Computed values

| Formula | Space group | Theory | Cell volume per atom [Å3/atom] | experiment |
|---|---|---|---|---|
| bixbyite indium oxide | - | HSE06+D3 | 12.8 | volume 12.94 Å³/atom (diffraction) |
| A15 vanadium-gallium | - | DFT-LDA | 12.8 | - |
| layered perovskite lanthanum dititanate | P21, No. 4 | GGA-PBE | 13.0 | volume 12.65 Å³/atom (diffraction) |
| trigonal Pd3P2S8 (palladium thiophosphate) | P-3m1, No. 164 | LAK | 25.0 | volume 22.54 Å³/atom (diffraction) |